At the PBEsol+D3(BJ) level, Cu2HgSnS4 (space group I-42m) (-2% biaxial strain in the (001) plane) shows a volume per atom of 20.3 A^3/atom. According to PET-MAD-S 1.6 (machine-learned potential), Sn3Si2 (space group R-3m, rhombohedral) (at a pressure of 2 GPa) has a volume per atom of 27.8 A^3/atom. According to r2SCAN, PbSi5Ge6 (space group P3m1, trigonal) (at a pressure of 1.5 GPa) has a volume per atom of 22.3 A^3/atom. At the PBEsol level, Al3Cd4AgBa2 (space group P-4m2, tetragonal) shows a volume per atom of 25.1 A^3/atom. According to HSE06, RuSn2 (space group Fm-3m) has a volume per atom of 20.9 A^3/atom. As measured, RuSn2 (I4/mcm) has a volume of 19.37 Å³/atom (diffraction). At the PET-OMat-S (machine-learned potential) level, PtCo6Ge4 (space group P3m1, trigonal) (-3% isotropic strain within the (0001) plane) shows a volume per atom of 13.0 A^3/atom. According to HSE12s, Pt2Mg3 (space group P-3m1) has a volume per atom of 18.4 A^3/atom. At the PET-OMAD-S (machine-learned potential) level, CaC2 (space group I4/mmm) (at 6 GPa) shows a volume per atom of 14.1 A^3/atom. Experimentally, CaC2 (P-1) at ambient pressure has a volume of 16.32 Å³/atom (diffraction). At the PBEsol level, LuYN2 (space group P-3m1, trigonal) (at a pressure of 4 GPa) shows a volume per atom of 13.3 A^3/atom. According to rev-vdW-DF2, Sn3WS7Te (space group Pm, monoclinic) has a volume per atom of 23.5 A^3/atom. At the r2SCAN level, SnSi7C2 (space group Cm, monoclinic) (-0.8% isotropic strain within the (001) plane) shows a volume per atom of 16.8 A^3/atom. According to PET-OMAD-S (machine-learned potential), Pb4Ag3AuBa2 (space group P-4m2, tetragonal) has a volume per atom of 27.8 A^3/atom.